DFT results

zinc-blende gallium arsenide, (110)-oriented surface, film 6.1 angstroms in thickness
functional: HSE06@PBE
ionization energy: 5.37 eV
experiment: ionisation energy 5.49 eV ((110) face, photothreshold)

monoclinic TiMoGe2Si2 (C2), (100)-oriented surface, film 6.3 angstroms in thickness
functional: r2SCAN
workfunction: 4.39 eV

monoclinic GaAlO3 (C2/m), neutral Al_Ga, supercell size: 30 atoms
functional: HSE06@PBE
theoretical largest gap near EF: 5.245 eV
theoretical E_LUMO − E_HOMO: 5.245 eV
experiment: GaAlO3 (alloy, R-3c): band gap 6.45 eV (film, XPS energy-loss onset)

hexagonal Mo3Sn (P63/mmc)
functional: WC
density of states N(E) averaged over approximately EF ± 0.2 eV: 0.645 states/eV per atom

Zr4CN3 (Pmmm), B substituting for C, 1 in 4
functional: PBE
density of states N(E) averaged over approximately EF ± 0.4 eV: 0.307 states/eV per atom

orthorhombic PdNiGaAs (Pmn21), Pt_Pd, 1/8 substitution
functional: PET-OMAD-S (machine-learned potential)
substitutional energy: -0.04 eV

1T-PtSe2 (P-3m1), sheet, 2 layers
functional: PBE+D3(BJ)
electron affinity (EA): 4.56 eV

Fe2O3 (R-3c)
functional: PET-OMat-S (machine-learned potential)
average volume per atom: 10.6 Å3/atom
experiment: Fe2O3 (C2/c): volume 10.07 Å³/atom (293 K, diffraction)

Ge2Bi2Se5 (Cm)
functional: PBEsol
lattice constant a: 12.76 Å
b: 5.735 Å
unit-cell edge length c: 9.046 Å
crystallographic density Dx: 6.593 g cm⁻³
avg. NN distance rNN: 2.658 Å
avg. distance from Bi to its 6 NNs: 2.919 Å

Ni2GeSi, (100) film, t ≈ 9 Å, outermost Ge atoms replaced with V
functional: PBEsol
density of states N(E) averaged over approximately EF ± 0.2 eV: 0.719 states/eV per atom
spin polarization P close to the Fermi level: 45.80 %
highest spin moment of any atom: 1.540 Bohr magnetons

monoclinic SnGeO4 (P21/c), (010)-oriented surface, film 4.7 angstroms in thickness
functional: PBE0@PBE
theoretical lowest direct bandgap: 4.260 eV

CuPt-ordered InAlP2, neutral Li_i, supercell size: 28 atoms
functional: PBEsol
largest atomic shift in the host crystal: 0.069 Å